Within DFT-r2SCAN, GaAlNP [Pmm2] (+1% biaxial strain in the (010) plane) (remark: doubtful: the gap is so narrow that the bands may be crossed or inverted) is found to have a calculated min. direct gap of 0.074 eV. Within DFT-HSE06, SnNF [F-43m] is found to have a calculated min. direct gap of 1.305 eV. A 2D sheet of ScGe<sub>2</sub>SbS<sub>5</sub> (+2% uniaxial strain along a shortest lattice vector, other dimensions held) was studied in DFT-HSE06, where its calculated min. direct gap equals 1.180 eV. Within GLLB-SC, Ga3AlP4 [Pmm2] (+2.25% shear strain between [100] and [010]) is found to have a calculated min. direct gap of 2.534 eV. Within DFT-PBE, Sc6InN7 [R-3m] (+0.75% uniaxial strain along [11-20]) is found to have a calculated min. direct gap of 1.183 eV. Within DFT-PBEsol, GaAl<sub>3</sub>N<sub>4</sub> [P3m1] (-0.8% uniaxial strain along [0001]) is found to have a calculated min. direct gap of 3.285 eV. Experiment gives Al0.75Ga0.25N (alloy, wurtzite, P63mc) a band gap of 5.25 eV (film, 300 K, deep-UV photoluminescence). In<sub>8</sub>Te<sub>3</sub>Se<sub>3</sub>S<sub>2</sub> [P3m1] was studied in DFT-HSE06, where its calculated min. direct gap equals 0.725 eV. clinocervantite (antimony dioxide) (+1.5% uniaxial strain along [100]) was studied in SCAN, where its calculated min. direct gap equals 2.681 eV. Experimentally, unstrained SbO2 (Pna21) has a band gap of 3.26 eV (powder, UV-vis absorption at room temperature). GeSi<sub>3</sub>O<sub>8</sub> [Cmmm] (-1.6% biaxial strain in the (001) plane) was studied in HSE06@PBE, where its calculated min. direct gap equals 6.152 eV. Lu<sub>2</sub>Ge<sub>2</sub>O<sub>5</sub> [P-3m1] was studied in rVV10, where its calculated min. direct gap equals 0.909 eV. Rb<sub>2</sub>SeCl<sub>3</sub>I<sub>3</sub> [R3m] (at 2 GPa) was studied in DFT-PBE, where its calculated min. direct gap equals 1.226 eV. Al6P2As3Sb [Cm] (+1.6% uniaxial strain along [001], other dimensions held) was studied in DFT-HSE06, where its calculated min. direct gap equals 2.058 eV. Within DFT-PBEsol, KSrCO3F [P-6m2] (+3% uniaxial strain along [0001]) is found to have a calculated min. direct gap of 4.070 eV. When unstrained KSrCO3F (P-6m2) is measured, the optical gap is 6.36 eV (single crystal, UV transmission cut-off wavelength). Within B3LYP, γ-Si3N4 [Fd-3m] is found to have a calculated min. direct gap of 5.351 eV. Measurements on it find a band gap of 5.05 eV (γ, spinel, direct). Tl<sub>2</sub>Na<sub>2</sub>OBr<sub>2</sub> [I4/mmm] was studied in HSE06@PBE, where its calculated min. direct gap equals 1.635 eV. Mo<sub>2</sub>S<sub>3</sub>Se [Pmm2] (+3.6% biaxial strain in the (010) plane, other dimensions held) was studied in PBE+D3(BJ), where its calculated min. direct gap equals 0.898 eV.